[r2SCAN] rhombohedral Ca5Al2 (space group R-3m): crystal density = 1.88 g/cc, energy above the convex hull of competing phases = 26 meV atom⁻¹, E_coh per atom = 2.68 eV atom⁻¹, density of states at the Fermi level = 0.27 per eV per atom
[r2SCAN] tetragonal MnCoGe4 (102) (space group I4/m): vacuum work function = 4.38 eV
[r2SCAN] tetragonal Y3Ru2Cu (space group P4/mmm): volume = 20.0 Å3/atom
[r2SCAN+rVV10] tetragonal ScHfSb (001) (space group P4/nmm): E_surf = 0.99 J m⁻²
[Meep, on r2SCAN+U with the gap of HSE06] double perovskite LiLa2MoO6: wire-grid PER at 248 nm = 17.7 dB, transmittance of the wire-grid polariser at a wavelength of 248 nm = 56 %
[HSE06] Ag2HgSiO4 (space group Fmm2): computed band gap Eg = 1.17 eV
[r2SCAN] orthorhombic FeAs2S4 (space group Pnma): B0 = 27 GPa
[r2SCAN] orthorhombic CuMg2GaS4 (100) (space group Pmn21): E_surf = 0.57 J m⁻²
[the Bethe-Salpeter equation (on r2SCAN's bands)] wolframite-type ScTaO4: Eb^BSE (lowest singlet exciton) = 0.868 eV, energy of the lowest singlet exciton relative to the lowest triplet = 106.3 meV, energy spacing from the lowest singlet exciton (S1) to the first nondark one = 112 meV, energy offset ΔE of the lowest optically bright exciton from the lowest singlet state = 176 meV
[r2SCAN with the gap of HSE06, with independent particles] monoclinic YMoN3 (space group C2/c): max. principal optical refractive index extrapolated to zero photon energy = 2.73, Wemple–DiDomenico oscillator energy = 5.6 eV
[r2SCAN+U] orthorhombic BaNiO2 (space group Cmcm): magnetic moment per atom = 0.00 μB per atom
[r2SCAN] Ir3Ge2 (space group Cmcm): E_f = -0.19 eV atom⁻¹
[HSE06, on the structure from r2SCAN, of the electrons alone, at long wavelengths] trigonal BaCaGa4O8 (space group P-31m): birefringence Δn calculated with HSE06 = 0.060, HSE06 refractive index = 1.792
[r2SCAN] orthorhombic Nd2Zn2Ga3 (space group Cmcm): London magnetic penetration depth of the defect-free crystal (r2SCAN plus any SOC correction) = 80 nm, intrinsic coherence length ξ0 (r²SCAN, SOC-corrected where applicable) = 3693 nm, λ⟨ω²⟩ (r2SCAN, with any SOC correction) = 78 meV², logarithmic moment ω_log of the Eliashberg spectral function at the r2SCAN level, after any spin-orbit correction = 12.9 meV
[r2SCAN+rVV10] monoclinic Mo5Cr11 (space group Pm), spin-unpolarized: E_f = 0.27 eV atom⁻¹
[HSE06] tetragonal Sr2GaTaO6 (space group I4/m), temperature: 300: lattice thermal conductivity (LTC) along the highest-LTC direction, HSE06-BTE, 300 K = 4.66 W/m·K, isotopically pure mean κL at 300 K (HSE06, BTE) = 4.06 W/m·K, four-phonon scattering rate normalized to the total rate for heat-carrying phonons at 300 K (BTE at the HSE06 level) = 15.5 %, phonon mean free path at which the normalized cumulative κL reaches 0.5 (BTE with HSE06, T = 300 K) = 2.9 nm, HSE06 lattice thermal conductivity in the a direction at 300 K from the phonon BTE = 3.75 W/m·K, κL along b at 300 K (BTE, HSE06) = 3.75 W/m·K
[r2SCAN+U] NiMnO2F2 (space group P2/c): B0 = 155 GPa
[G0W0 with the Wannier-Mott model (from r2SCAN)] monoclinic Sc2GeTe4 (space group C2/m) (remark: estimated for the indirect exciton, with the direct one at 1.39 eV, and with the binding by the Wannier-Mott model): computed optical bandgap at the G0W0/BSE level = 0.98 eV
[HSE06] trigonal KCdZn2(BO3)2F (space group P-31c): computed band gap Eg = 4.69 eV
[r2SCAN+U] triclinic CaCrP2O7 (space group P-1): volume = 11.9 Å3/atom [observed: volume 11.85 Å³/atom (diffraction)]
[r2SCAN+rVV10] orthorhombic VO(SO4), (101) face: VBM depth below vacuum = 6.66 eV
[r2SCAN+U] CoFe3(PO4)4 (space group Pm) (remark: without scattering by spins): BTE-calculated LTC along the a axis at 300 K using r2SCAN+U = 6.88 W/m·K, b-axis κL at 300 K from the phonon BTE with r2SCAN+U = 6.77 W/m·K, phonon thermal conductivity in the c direction at 300 K from the BTE with r2SCAN+U force constants = 6.86 W/m·K, largest principal value of the r2SCAN+U BTE lattice thermal conductivity tensor at 300 K = 6.92 W/m·K, κl,avg (300 K, isotopically pure, BTE, r²SCAN+U) = 6.84 W/m·K
[HSE06] ZrGeTe4 (space group Cmc21): computed lowest direct bandgap = 0.77 eV
[r2SCAN] CaZn5 (space group P6/mmm), (30-31) surface: E_surf = 1.06 J m⁻²
[PBEsol] hexagonal Zr2ZnN (space group P63/mmc): elastic shear modulus = 79 GPa, modulus of elasticity in tension = 198 GPa
[r2SCAN+D4] tetragonal Zr3Te2 (space group I4/mmm): magnetic moment per atom = 0.00 μB per atom
[r2SCAN] Al4TiO8 (space group C2/m): B0 = 186 GPa
[r2SCAN] Co2Si-type Ni2Ge: elastic shear modulus = 48 GPa, modulus of elasticity in tension = 134 GPa
[r2SCAN] tetragonal Mg4TeSe2S (space group I-42m), temperature: 300: r2SCAN Boltzmann-transport lattice thermal conductivity κl along the best-conducting direction at 300 K = 11.21 W/m·K, mean κ_lat at 300 K with no phonon–isotope scattering (r2SCAN phonon BTE) = 11.67 W/m·K, four-phonon (4ph) share of scattering among the phonons responsible for heat transport at 300 K from the Peierls–Boltzmann equation in r2SCAN = 10.2 %, phonon mean free path at 50% cumulative lattice thermal conductivity at 300 K (BTE, r2SCAN) = 150.6 nm, phononic thermal conductivity κph parallel to the crystallographic a axis at 300 K from the BTE at the r2SCAN level = 11.21 W/m·K, b-axis lattice thermal conductivity at 300 K from the Boltzmann transport equation with r2SCAN = 11.21 W/m·K
[r2SCAN] TaSbO4 (space group Pnna): magnetic moment per atom = 0.00 μB per atom
[r2SCAN] tetragonal AgCu2SbSe4 (112) (space group I-4): E_surf = 0.30 J m⁻²
[r2SCAN with the gap of HSE06, with independent particles] SrNb6O16 (space group Amm2): max. principal optical refractive index extrapolated to zero photon energy = 2.44, Wemple–DiDomenico oscillator energy = 6.3 eV